Calculated properties

ordered Cd0.2Zn0.8Te (#156)
functional: G0W0 with spin-orbit coupling
computed band-gap energy: 1.9 eV

ordered InAs0.9375P0.0625 (#217)
functional: r²SCAN+rVV10
crystal density: 5.56 g/cm³
energy above the convex hull of competing phases: 0 meV atom⁻¹
cohesive energy per atom: 3.23 eV atom⁻¹

Rb2Sn3O7 (#2)
functional: r2SCAN
E_form: -1.8 eV atom⁻¹

orthorhombic zinc germanium nitride (#33)
functional: r²SCANh
magnetization M: 0.0 Bohr magnetons per atom

trisodium oxybromide (#221)
functional: QSGW with the vertex
quasiparticle band gap from QSGW including vertex corrections: 5.59 eV
vertex-corrected QSGW direct band gap: 5.59 eV

CaCo2O4 (I41/a), (103) surface, on: anion
functional: r²SCAN+U
adsorption energy of atomic hydrogen on a surface anion: -2.13 eV

U3Fe6Ge2 (#229)
functional: r2SCAN
crystal density: 11.40 g/cm³
energy above the convex hull of competing phases: 25 meV atom⁻¹
cohesive energy per atom: 4.89 eV atom⁻¹
electronic DOS g(EF): 0.99 per eV per atom

CuGa3As2Te2 (#115)
functional: r²SCANh
V/N: 25 Å^3/atom

Y7Al24NbO48 (#1)
functional: r2SCAN
modulus of rigidity (G): 90 GPa
Young modulus: 229 GPa

Zr3RhS (#63)
functional: r2SCAN
bulk modulus K: 138 GPa

BaSrLuBiO6 (Pc)
functional: G0W0 with the Bethe-Salpeter equation (from r²SCAN)
lowest direct excitonic transition energy from G₀W₀ and the Bethe–Salpeter equation: 3.51 eV
computed binding energy of the exciton associated with the optical gap: 0.39 eV

NbRh (#123)
functional: r2SCAN
crystal density: 10.40 g/cm³
energy above the convex hull of competing phases: 0 meV atom⁻¹
cohesive energy per atom: 6.39 eV atom⁻¹
electronic DOS g(EF): 0.79 per eV per atom

HoRh4Si2(4 1 0) surface (#62)
functional: r2SCAN
remark: on (410), next to Ho and Rh
N2 dissociation barrier relative to the adsorbed molecule at the r2SCAN level: 2.21 eV
activation barrier Ea for dissociative adsorption of N2(g) calculated with the r2SCAN functional: 1.21 eV
r²SCAN co-adsorption energy of adjacent N2 fragments: -0.17 eV
r²SCAN transition state energy for dissociative chemisorption of N2: 1.208 eV

ordered Hg0.75Zn0.25Se (#121)
functional: r2SCAN
bulk modulus K: 53 GPa

orthorhombic MgSiN2 (Pna21)
functional: r2SCAN
computed smallest valence-to-conduction band separation at the same k-point: 5.22 eV
observed: MgSiN2 (Pna21): smallest direct gap 6.35 eV (film, optical transmittance)

Zr2AgCd (#99)
functional: a learned potential, on slabs that it relaxed and DFT didn't
Wulff-averaged surface energy from slabs optimized by a machine learning interatomic potential without DFT relaxation: 1.61 J/m2
percentage area of the dominant form in the equilibrium habit, from slabs optimised with a machine-learned interatomic potential and not DFT: 26 %
Wulff shape flatness (MLIP-relaxed slabs, no DFT relaxation): 1.35
equilibrium crystal shape (ECS) elongation from MLFF-relaxed slabs without DFT relaxation: 1
Wulff shape sphericity (MLIP-relaxed slabs, no DFT relaxation): 0.94

Os (Fm-3m)
functional: r2SCAN
mean E_vac for a set of vacancies: 3.01 eV

thenardite-type cadmium orthosilicate
functional: DD-RSH-CAM with spin-orbit coupling
computed bandgap difference (lowest direct − fundamental, DD-RSH-CAM): 0.10 eV

ZrNb3C (Pnma)
functional: LDA
crystal density: 8.22 g/cm³
energy above the convex hull of competing phases: 243 meV atom⁻¹
electronic DOS g(EF): 0.71 per eV per atom

chalcopyrite zinc germanium arsenide (#122), elements: As and Ge
functional: HSE06
energy cost of the most favourable interchange of one arsenic atom and one germanium atom: 1.37 eV

CoSbS (Pca21), no spin
functional: r²SCAN+rVV10
V/N: 16 Å^3/atom
observed: CoSbS (Pmn21): volume 17.15 Å³/atom (diffraction)

6R-calcium digermanide (#166)
functional: r²SCAN+rVV10
magnetization M: 0.0 Bohr magnetons per atom

SrPd2Zn3(1 0 0) surface (#63)
functional: r2SCAN
remark: on (100), with the saddle 0.55 eV below the gas
activation barrier Ea for dissociative adsorption of H2S(g) calculated with the r2SCAN functional: 0.00 eV

ScRhZn (#107)
functional: r2SCAN
weighted surface energy γ̄ (Wulff shape): 1.46 J/m2
dominant facet family's share of the equilibrium crystal shape (ECS) area: 33 %
particle flatness (Wulff model): 1.041
elongation ratio of the Wulff shape: 1
Wulff shape sphericity Ψ: 0.95
energy of formation for a particle 5 nanometres in size: -0.513 eV atom⁻¹

ZrAsSe (Immm), (010) surface
functional: r²SCAN+rVV10
γ_surf: 0.9 J/m2

Sr4Ni (#64)
functional: r²SCAN+rVV10
modulus of rigidity (G): 9 GPa
Young modulus: 23 GPa

InB3O6 (#5)
functional: DD-RSH-CAM with spin-orbit coupling
computed bandgap difference (lowest direct − fundamental, DD-RSH-CAM): 0.35 eV

Mo3Ni3N (#227)
functional: r²SCAN+rVV10
modulus of rigidity (G): 131 GPa
Young modulus: 343 GPa

ordered Cd0.2Zn0.8Te0.8S0.2 (#44)
functional: DD-r²SCANH with spin-orbit coupling
Eg^dir − Eg (DD-r2SCANH): 0.00 eV

InSnSe3 (#162)
functional: HSE06
computed smallest valence-to-conduction band separation at the same k-point: 1.29 eV
computed Eg (with SOC): 0.71 eV

ordered Ga0.2Al0.8Sb (#44)
functional: HSE06
V/N: 29 Å^3/atom

Sc5Te8 (#12)
functional: r²SCAN+rVV10
elongation ratio of the Wulff shape: 1.11
particle flatness (Wulff model): 1.029
dominant facet family's share of the equilibrium crystal shape (ECS) area: 43 %
weighted surface energy γ̄ (Wulff shape): 0.54 J/m2
energy of formation for a particle 5 nanometres in size: -1.225 eV atom⁻¹
Wulff shape sphericity Ψ: 0.92